First-principles data

We ran r²SCAN on MgO (P4₂/mnm, No. 136) (remark: doubtful: differences from other cells or methods may come from unequal k-meshes, smearings or other settings; without LO-TO splitting) and found that its highest zone-center phonon frequency is 635 cm⁻¹. In the lab, MgO (rocksalt, Fm-3m) shows a highest zone-centre phonon of 401 cm⁻¹ (powder, IR absorption).
We ran HSE06+D3(BJ) on AsN2F5 (Immm) and found that its bulk modulus is 12 GPa.
We ran PBEsol on F₄Ga₂V (I4/mmm, No. 139) and found that its net magnetic moment is 0.29 μB per atom.
We ran SevenNet-0 (machine-learned potential) on MgCu2Se2 (P-3m1) and found that its bulk modulus is 66 GPa.